First-principles data

| Formula | Space group | Functional | Result | lab value |
|---|---|---|---|---|
| tetragonal Rh1 Ti2 | I4/mmm, tetragonal | r²SCAN | resistivity at 300 K (a) 8.2 μΩ cm; resistivity at 300 K (c) 16 μΩ cm | - |
| hexagonal Bi2 Tl1 | P6/mmm, hexagonal | PBEsol + spin-orbit coupling | resistivity at 300 K (a) 49 μΩ cm; resistivity at 300 K (c) 40 μΩ cm | resistivity 103.7 μΩ cm (hexagonal AlB2-type, ceramic, 300 K, four-probe resistivity) |
| tetragonal Au2 Si2 Y1 | I4/mmm, tetragonal | r²SCAN | resistivity at 300 K (a) 18 μΩ cm; resistivity at 300 K (c) 17 μΩ cm | - |
| hexagonal C1 Ge3 Ti5 | P63/mcm, hexagonal | r²SCAN | resistivity at 300 K (a) 96 μΩ cm; resistivity at 300 K (c) 52 μΩ cm | - |
| tetragonal La2 Mg1 Ni2 | P4/mbm, tetragonal | r²SCAN | resistivity at 300 K (a) 75 μΩ cm; resistivity at 300 K (c) 58 μΩ cm | - |
| tetragonal B4 Ru4 Y1 | I41/acd, tetragonal | GGA-PBEsol | resistivity at 300 K (a) 130 μΩ cm; resistivity at 300 K (c) 200 μΩ cm | - |
| tetragonal Cu8 Si1 | I4/mmm, tetragonal | r²SCAN | resistivity at 300 K (a) 5.4 μΩ cm; resistivity at 300 K (c) 4.2 μΩ cm | - |
| hexagonal La1 Pt5 | P6/mmm, hexagonal | PBEsol + spin-orbit coupling | resistivity at 300 K (a) 45 μΩ cm; resistivity at 300 K (c) 19 μΩ cm | - |
| trigonal C1 W2 | P-31m, trigonal | r²SCAN | resistivity at 300 K (a) 47 μΩ cm; resistivity at 300 K (c) 45 μΩ cm | C1 W2 (Fe2N type, P63/mmc): resistivity 81 μΩ cm; C1 W2 (phase not stated): resistivity 76 μΩ cm |
| In2Te | P-3m1 | r²SCAN | resistivity at 300 K (a) 36 μΩ cm; resistivity at 300 K (c) 27 μΩ cm | - |
| hexagonal Bi2 P1 Zr6 | P-62m, hexagonal | PBEsol + spin-orbit coupling | resistivity at 300 K (a) 220 μΩ cm; resistivity at 300 K (c) 97 μΩ cm | - |
| WRu7 | P-6m2 | r²SCAN | resistivity at 300 K (a) 16 μΩ cm; resistivity at 300 K (c) 12 μΩ cm | - |
| orthorhombic Al2 Fe3 Mn1 | Cmmm, orthorhombic | GGA-PBEsol | resistivity at 300 K (a) 28 μΩ cm; resistivity at 300 K (b) 36 μΩ cm; resistivity at 300 K (c) 23 μΩ cm | - |
| tetragonal Bi1 La1 S1 | P4/nmm, tetragonal | PBEsol + spin-orbit coupling | resistivity at 300 K (a) 9.7 μΩ cm; resistivity at 300 K (c) 99 μΩ cm | - |
| tetragonal Au3 In4 La1 | P4/mmm, tetragonal | r²SCAN | resistivity at 300 K (a) 17 μΩ cm; resistivity at 300 K (c) 45 μΩ cm | - |
| CaPd5 | P6/mmm | r²SCAN | resistivity at 300 K (a) 23 μΩ cm; resistivity at 300 K (c) 17 μΩ cm | - |